Calculated properties

Task: estimate the DD-r2SCANH with spin-orbit coupling result for tetragonal Zn5Al2S8 (space group I-4m2).
Answer: computed electronic band gap 4.20 eV

Q: What does hybrid DFT (HSE06) give for rhombohedral Pb4Bi2Se7 (space group R-3m)?
A: The computed electronic band gap is 0.82 eV.

Q: What does hybrid DFT (HSE06) give for CaGa4O7 (space group C2/c)?
A: The computed electronic band gap is 4.48 eV.

Q: What does hybrid DFT (HSE06) give for AgMgGaTe3 (space group I-42d)?
A: The computed electronic band gap is 1.72 eV.

Task: estimate the hybrid DFT (HSE06) result for tetragonal Hf3Ge (space group P42/n).
Answer: computed electronic band gap 0.00 eV
Measurements on Hf3Ge (P42/n) find a band gap of 0 eV (metallic, no gap).

Task: estimate the hybrid DFT (HSE06) result for Zr2AlC MAX phase.
Answer: computed electronic band gap 0.00 eV

Task: estimate the DFT (r2SCAN) result for monoclinic CuP2 (space group P21/c) (ISPIN = 1).
Answer: computed electronic band gap 1.00 eV
In experiments on CuP2 (P21/c), the band gap is 1.55 eV (optical absorption edge at room temperature).

Q: What does DFT (r2SCAN) give for hexagonal Nb4VSe8 (space group P63/mmc)?
A: The computed electronic band gap is 0.00 eV.